When the (0001) surface of ThCd3 in P63/mmc (9.8 Å film) is calculated with PBEsol, the work function is 3.59 eV.
We ran revPBE on ZrMoTe8(100) in P422, #89 (13.1 Å slab) and found that its work function is 4.56 eV.
We ran optB86b-vdW on a sheet of 2H-TaS2 in P63/mmc (3 layers) and found that its work function is 6.12 eV. Experimentally, TaS2 (P63/mmc) has a work function of 5.6 eV.
When Ta3CN2(010) in Amm2, #38 (4.6 Å slab) is calculated with PBE, the work function is 4.30 eV.
When the (100) surface of KIn2Ga2 in I4/mmm (11.5 Å film) is calculated with PBEsol, the work function is 3.60 eV.
We ran RPBE on a (110)-oriented film of LiRuGa2 (roughly 11 Å in thickness, outermost Ga sites occupied by Si) and found that its work function is 3.90 eV.
When rutile vanadium(IV) oxide(001) in P4_2/mnm, #136 (8.2 Å slab) is calculated with LDA, the work function is 5.02 eV. Experimentally, VO2 (P21/c) has a work function of 4.81 eV.
When WMo2Ge4Si2(001) in C2/m, #12 (6.2 Å slab) is calculated with PBEsol, the work function is 4.53 eV.
We ran r2SCAN on Bi substituting for Mo (next to 4 S and 2 Se) in a sheet of MoSSe (12.5% Bi) and found that its work function is 5.48 eV.
We ran PBEsol on HfPdSi(010) in Pnma, #62 (5.8 Å slab) and found that its work function is 4.47 eV.
We ran PBEsol on MgAl2(10-11) in P-3m1, #164 (10.1 Å slab) and found that its work function is 3.87 eV.
When the (100) surface of LaNi2Si2 in I4/mmm (8.2 Å film) is calculated with PBEsol, the work function is 3.80 eV.
When ordered NbAs0.5P0.5(010) in Imm2, #44 (5.1 Å slab) is calculated with WC, the work function is 4.22 eV.
We ran revPBE on the (010) surface of HfZrN2 in C2/m (4.8 Å film) and found that its work function is 2.83 eV.
When a 2D sheet of ZrSnSe4 is calculated with PBE (remark: doubtful), the work function is 5.96 eV.
We ran PBE on Nb2TiC3(010) in Immm, #71 (6.7 Å slab) and found that its work function is 3.55 eV.
We ran PBE on Hf2ZrCN2(010) in Imm2, #44 (6.8 Å slab) and found that its work function is 2.52 eV.
We ran PBE on epsilon-iron monosilicide(001) in P2_13, #198 (4.4 Å slab) (remark: doubtful) and found that its work function is 4.73 eV.
When the (010) surface of TaWMo in Fmm2 (4.6 Å film) is calculated with PBE, the work function is 4.56 eV.
We ran optB88-vdW on the (110) surface of IrCoCdSi in P4mm (4.0 Å film) and found that its work function is 4.67 eV.
When a (010)-oriented film of Cu2Al3 (≈9-Å-thick layer, film plane {331} in the underlying cubic frame, outermost Al exchanged for Sn) is calculated with optB88-vdW, the work function is 4.18 eV.
We ran PBE on the (101) face of strontium iron arsenide (SrFe2As2) in I4/mmm, #139 (7.5 Å slab) (remark: doubtful) and found that its work function is 3.45 eV.
We ran optB88-vdW on MoGeSi(110) in I4mm, #107 (11.5 Å slab) and found that its work function is 4.47 eV.
When BaHg(110) in Pm-3m, #221 (8.7 Å slab) is calculated with PBE, the work function is 2.52 eV.
We ran r2SCAN on a (0001)-oriented film of Au2InGa2 (roughly 13 angstroms thick, using the ordered phase's crystallographic axes) and found that its work function is 4.22 eV.
We ran PBE on TaW(010) in Cmmm, #65 (11.5 Å slab) and found that its work function is 4.78 eV.
We ran LDA on WAl5(10-10) in P6_322, #182 (8.4 Å slab) and found that its work function is 4.38 eV.
We ran PBEsol on InGaAlSb3(010) in Imm2, #44 (6.7 Å slab) (remark: doubtful) and found that its work function is 4.66 eV.
When GeC3(100) in Imm2, #44 (7.1 Å slab) is calculated with PBEsol, the work function is 4.90 eV.
When a (11-20)-oriented film of tantalum(III) nitride (TaN) (roughly 10 Å in thickness, outermost Ta sites occupied by W) is calculated with LDA, the work function is 5.02 eV.
We ran PBEsol on Li5Al4(10-10) in P-3m1, #164 (7.7 Å slab) and found that its work function is 3.41 eV.
When the (100) surface of WMo in Cmmm (4.7 Å film) is calculated with PBEsol, the work function is 4.21 eV.